Computed values

MgZnTe2 (space group #160) by r2SCAN -> E_f -0.79 eV per atom
Mg4GeSiO8 (space group #156) by rigid-ion Morse (force field) -> elastic tensor component C44 59.34 GPa
SrCaAl2O6 (space group #123) by CHGNet 0.3.0 (machine-learned potential) -> shear modulus (VRH average) 49.91 GPa, isotropic Young's modulus in the Voigt–Reuss–Hill (VRH) scheme 133.1 GPa, elastic tensor component C11 201.9 GPa, elastic tensor component C12 111.3 GPa, elastic tensor component C13 87.65 GPa, elastic tensor component C33 221.8 GPa
Hf2W2AlC3 (space group #164) by SevenNet-l3i5 (machine-learned potential) -> softest optical mode frequency at q = 0 (negative if unstable) -171.7 1/cm
CdMnTe2 (space group Cmmm), -1% biaxial strain in the (100) plane by PBE -> volume 26.1 Å3/atom
HfSSe (space group #156), +3% biaxial strain in the (0001) plane, other dimensions held by r2SCAN+D3(BJ) -> calculated direct band gap 1.530 eV
MnFePt6 (space group P4/mmm) by PBEsol -> average DOS within approximately ±0.2 eV of the Fermi level 0.823 states/eV per atom, DOS spin polarization near E_F -6.58 %, maximum local spin moment 3.717 Bohr magnetons
graphite (carbon) (space group #194), +1% biaxial strain in the (0001) plane by GFN1-xTB (tight binding) -> strain energy E_s 7.774 meV/atom, direction-averaged in-plane stress σ_ip (positive for tension) 14.32 GPa
stishovite (SiO2) (space group P42/mnm), at 9 GPa by HSE03 -> calculated VBM–CBM gap 7.30 eV [experiment: SiO2 (P42/mnm) at ambient pressure: optical gap 8.75 eV (single crystal, 290 K, optical absorption threshold)]
LuFe2Pb2 (space group #139) by MS2 -> net magnetic moment μ 0.94 μB/atom
TaNbC2 (space group #187) by LDA -> DOS(E_F) 0.795 states/eV per atom, average electron speed at the Fermi level 3.754 10⁵ m/s
Mg3ZnO4 (space group #166) by MACE-MPA-0 (machine-learned potential) -> K_0 154 GPa
Bi2Se2Te, two-dimensional structure, +0.8% biaxial strain in its plane by LDA -> mean nearest-neighbor separation 2.917 Å, separation of the outermost nuclei along the surface normal 7.152 Å, smallest first-neighbour distance of selenium 2.846 Å, largest Se–ligand distance in the first coordination shell 2.846 Å
In2VPO8 (space group #38), +2.4% biaxial strain in the (001) plane by MS2 -> m_e* 0.54 m0
BaCaTi2O6 (space group #121), on the lattice of SrCaTi2O6 by LDA (remark: without LO-TO splitting) -> ω_max(Γ) 847 1/cm
MgHgSeTe (space group #160) by PBE -> calculated direct band gap 0.205 eV
TiVS3Se (space group #156), on the lattice of TiMoS3Se by PBE+D3(BJ) -> net magnetic moment μ 0.13 μB/atom
ScCu2InO4 (space group #164) by r2SCAN -> m_e* 0.52 m0
W2AlN (space group P63/mmc) by PBE -> volume 13.0 Å3/atom
AgCuIn2 (space group #99) by r2SCAN -> average DOS within approximately ±0.2 eV of the Fermi level 0.372 states/eV per atom, average electron speed at the Fermi level 10.21 10⁵ m/s
Ti6CN5 (space group C2/m) by PET-OMAD-S (machine-learned potential) -> volume 9.4 Å3/atom
antimony selenide (Sb2Se3) (space group #12) by PET-OMat-S+D3(BJ) (machine-learned potential) -> volume 26.7 Å3/atom [experiment: Sb2Se3 (Pnma): volume 26.92 Å³/atom (diffraction)]
Sr2AlBiO6 (space group Fm-3m), at 6 GPa by r2SCAN (remark: doubtful) -> calculated VBM–CBM gap 1.17 eV
hafnium nitride (HfN) (space group #225), on the lattice of TiN by MACE-MPA-0 (machine-learned potential) -> K_0 576 GPa [experiment: unstrained HfN (rock salt, Fm-3m): bulk modulus 306 GPa]
SnSiC2 (space group P-4m2) by PBEsol -> volume 12.9 Å3/atom
FeCo3Ni (space group #8), -0.75% biaxial strain in the (001) plane by PBEsol -> net magnetic moment μ 1.58 μB/atom
Y2ScInN4 (space group #10) by GW (G0W0@PBEsol) -> calculated direct band gap 1.534 eV
ScBiRu2O6 (space group #146) by PBE+U -> net magnetic moment μ 0.18 μB/atom
La2WMoN6 (space group #25), +1.2% uniaxial strain along [010] by PBE -> volume 13.8 Å3/atom
AuCu5Sn6 (space group #164) by PBEsol -> volume 19.0 Å3/atom
CaGaSiH (space group #156), on the lattice of CaGaGeH by GW (G0W0@PBE) -> calculated VBM–CBM gap 0.81 eV
SbNbCl4I4 (space group #47) by PBE+D3(BJ) -> theoretical density 4.666 g/cc, mean nearest-neighbor separation 2.616 Å